{"compound": "Sn2OF2", "space_group": "C2/m", "system": "+1.6% biaxial strain in the (100) plane", "method": "DFT-HSE06", "theoretical band gap Eg [eV]": 3.34}
{"compound": "cubic CuAlCr4S8", "space_group": "F-43m", "system": "+1% (111) biaxial strain, out-of-plane dimension fixed", "method": "DFT-PBE", "theoretical band gap Eg [eV]": 0.15}
{"compound": "ZrCl4", "space_group": "P2/c", "system": "+1.2% biaxial strain in the (010) plane", "method": "HSE06@PBE", "theoretical band gap Eg [eV]": 5.19}
{"compound": "cubic PbSiO3", "space_group": "Pm-3m", "system": "+4.5% [001]/[110] shear strain", "method": "DFT-PBEsol", "theoretical band gap Eg [eV]": 1.45}
{"compound": "orthorhombic W3Mo3B2P2", "space_group": "Amm2", "system": "+1% (001) biaxial strain", "method": "SCAN", "theoretical band gap Eg [eV]": 0.00}
{"compound": "trigonal MgZnO2", "space_group": "P3m1", "system": "P3m1 configuration, 17% heteroatomic pairs", "method": "HSE06@PBE", "theoretical band gap Eg [eV]": 3.10, "experiment": "Mg0.5Zn0.5O (alloy): band gap 4.5 eV (film)"}
{"compound": "trigonal Co2NiCu2", "space_group": "P3m1", "system": "uniaxial ε_[0001] = +1.5%, ε⊥ = 0", "method": "DFT-PBEsol", "theoretical band gap Eg [eV]": 0.00}
{"compound": "antiperovskite Fe3GaN", "space_group": "Pm-3m", "method": "DFT-PBE", "theoretical band gap Eg [eV]": 0.00}
{"compound": "tetragonal InAlP2", "space_group": "P-4m2", "method": "DFT-r2SCAN", "theoretical band gap Eg [eV]": 1.76, "experiment": "Al0.5In0.5P (alloy, F-43m): smallest direct gap 2.69 eV (film, 5 K)"}
{"compound": "NaBiTi2O6", "space_group": "R3", "system": "-0.8% uniaxial strain along [0001]", "method": "GLLB-SC", "theoretical band gap Eg [eV]": 4.45, "experiment": "unstrained Bi0.5Na0.5TiO3 (rhombohedral perovskite, R3c): band gap 3.3 eV"}
{"compound": "alpha-quartz SiO2", "space_group": "P3221", "system": "+2.4% biaxial strain in the (0001) plane", "method": "HSE06@PBE", "theoretical band gap Eg [eV]": 7.54, "experiment": "unstrained SiO2 (quartz, P3121): band gap 9.0 eV (approximate)"}
{"compound": "trigonal InAsO4", "space_group": "P3121", "system": "fixed InPO4 cell", "method": "HSE06@PBE", "theoretical band gap Eg [eV]": 4.11}
{"compound": "Tl2InI3", "space_group": "Cmmm", "system": "at 3 GPa", "method": "DFT (LDA)", "remark": "doubtful: the gap is so narrow that the bands may be crossed or inverted", "theoretical band gap Eg [eV]": 0.04}
{"compound": "tetragonal ZrNbF6", "space_group": "I4/mmm", "system": "fixed ZrVF6 cell", "method": "DFT-HSE06", "theoretical band gap Eg [eV]": 0.00}
{"compound": "orthorhombic TiTaNbRu3", "space_group": "Pmm2", "method": "DFT-PBEsol", "theoretical band gap Eg [eV]": 0.00}
{"compound": "monoclinic HfZrO4", "space_group": "Pc", "method": "HSE06@PBE", "theoretical band gap Eg [eV]": 5.90}